DFT results

barium monosilicide (BaSi) in #63, under 1.5 GPa by r²SCAN => N(E) within ~0.2 eV of E$_F$ 0.237 states/eV per atom
GeSi$_2$ in #8, biaxial ε$_∥$ = +1.5%, (001) plane by GGA-PBEsol => strain energy per atom 4.604 meV atom⁻¹, half-trace of the in-plane stress tensor (compression negative) 2.330 GPa
Hf$_3$ZrTiN$_5$ in #44, biaxial ε$_∥$ = +1.5%, (001) plane by SevenNet-l3i5 (machine-learned potential) => cell volume per atom 11.7 Å³/atom
ordered In$_{0.5}$Sc$_{0.5}$N in #156, +2% axial strain in the [1$\bar{1}$00] direction by GLLB-SC => theoretical energy gap 2.53 eV
C54 RuAl$_2$, +1% axial strain in the [100] direction by r²SCAN0 => theoretical energy gap 1.40 eV; vs experimental value: unstrained RuAl2 (Fddd): band gap = 0.3 eV (polycrystal, 95% dense, Arrhenius fit of resistivity above 500 K)
GaB$_3$N$_2$P$_2$ in #44, biaxial ε$_∥$ = +0.8%, (010) plane by GFN1-xTB (tight binding) => cell volume per atom 14.1 Å³/atom
L21 Co$_2$CrSi by GGA-PBE => N(E) within ~0.2 eV of E$_F$ 0.507 states/eV per atom, mean carrier speed at the Fermi energy 2.034 10⁵ m/s, spin polarization near E$_F$ 98.96 %, maximum local spin moment 1.912 μ_B
ordered Sn$_{0.1}$Ge$_{0.2}$Si$_{0.7}$ in #160 by PET-OMat-S (machine-learned potential) => cell volume per atom 22.4 Å³/atom
Ba$_2$NbSnSe$_6$ in #123 by GGA-PBEsol => E$_{form}$ -1.03 eV/atom
In4TeSeS2 in P3m1 by DFT-LDA => cell volume per atom 28.0 Å³/atom
pseudocubic cadmium indium selenide, -3.6% axial strain in the [100] direction by GGA-PBEsol (remark: doubtful) => static dielectric constant ε$_0$ 11.8
TiMo$_2$NbS$_8$ in #156, biaxial ε$_∥$ = -1%, (0001) plane by GFN1-xTB (tight binding) => theoretical energy gap 0.00 eV
PF$_4$Br in #129, at the lattice parameters of PF$_4$I by HSE06@PBE => theoretical minimum direct band gap 3.605 eV
MoAg in R-3m by PET-OMat-S (machine-learned potential) => C$_{11}$ 208.7 GPa, C$_{12}$ 236.4 GPa, C$_{13}$ 84.20 GPa, C$_{33}$ 242.4 GPa, C$_{44}$ 49.98 GPa
ordered MoSe$_{0.25}$Te$_{1.75}$ in #156 by HSE06@PBE => theoretical energy gap 0.93 eV
zirconium oxide (ZrO$_2$) in #137 by GGA-PBEsol => static dielectric constant ε$_0$ 50.0; vs experimental value: static permittivity = 26 (tetragonal, ceramic, 298 K, at 100 kHz)
lithium indium ditelluride (LiInTe$_2$) in #160 by GGA-PBEsol => E$_{form}$ -0.51 eV/atom
AlGa3N2P2 in P3m1, +1.6% biaxial strain in the (0001) plane by GGA-PBEsol => cell volume per atom 15.8 Å³/atom
WCo$_4$Ni$_3$ in #115 by GGA-PBE (remark: doubtful: it includes the strain energy of another functional's geometry) => E$_{form}$ 0.02 eV/atom
Sr$_2$InTaO$_6$ in #12, (100) in-plane biaxial strain of +3%, no out-of-plane cell relaxation by HSE06@PBE => theoretical energy gap 5.09 eV; vs experimental value: unstrained Sr2InTaO6 (P21/c): band gap = 3.84 eV (powder, diffuse reflectance)
NaAgClI in #160, under 2 GPa by GGA-PBE (remark: without LO-TO splitting) => highest-frequency Γ mode without LO–TO splitting 161 cm^-1
PdPtAsI, sheet, +2% biaxial strain in its plane by GGA-PBE (remark: doubtful) => workfunction 4.85 eV
ZrTaMo$_2$Si$_4$ in #25 by r²SCAN => cell volume per atom 15.8 Å³/atom
WMo$_3$SSe$_7$, nanosheet, isotropic in-plane strain of +1% by PBE+SOC => theoretical energy gap 1.19 eV